DFT results

MgIn2SnAs4 (I-42m), at 1 GPa / SCAN+rVV10 / calculated min. direct gap: 0.542 eV
HfSnTe3S (P-1) / r2SCAN+D3(BJ) / heat of formation: -0.68 eV atom⁻¹
scandium orthophosphate (Cmmm) / QSGW / calculated band gap: 4.64 eV; vs expt.: ScPO4 (I41/amd): band gap 7.2 eV
Al5As3Sb2 (Imm2), ε_biax = +3% in the (001) plane / DFT (r2SCAN) / atomic volume: 26.1 Å3/atom
Pd3Zn (P-6m2) / DFT (PBEsol) / heat of formation: -0.25 eV atom⁻¹
MnNi3S4 (P-43m), ε_biax = -0.75% in the (110) plane / DFT (PBEsol) / lowest q = 0 optical phonon frequency ν_opt (minus sign if imaginary): 120.0 1/cm
Mg4RhPd2Au (R-3m), +2% uniaxial strain parallel to [0001] / DFT (r2SCAN) / length of lattice vector a: 4.448 Å / unit-cell parameter c: 22.36 Å / mass density: 7.932 g cm⁻³ / ⟨dNN⟩: 2.715 Å / shortest Rh–X distance (X in the first shell): 2.710 Å / largest Rh–ligand distance in the first coordination shell: 2.717 Å
Cs2K2OAt2 (I4/mmm) / SG4 / Γ-point frequency of the computational cell's topmost phonon branch: 260.8 1/cm
Mg2Cd2S3Te (R3m) / hybrid DFT (HSE06) / calculated band gap: 1.42 eV
WN (Cm) / HISS / calculated band gap: 0.00 eV
Sb4Se3 (R-3m) / MACE-MPA-0+D3(BJ) (machine-learned potential) / bulk modulus: 43 GPa
Ca2AuO2Br (R-3m) / DFT (PBEsol) / C33: 112.2 GPa / C44: 16.89 GPa / Poisson's ratio (Hill): 0.338 / longitudinal wave velocity of the polycrystalline aggregate: 4.093 km/s / transverse acoustic velocity vT in polycrystalline form: 2.023 km/s / Debye temperature from elastic constants: 251.4 K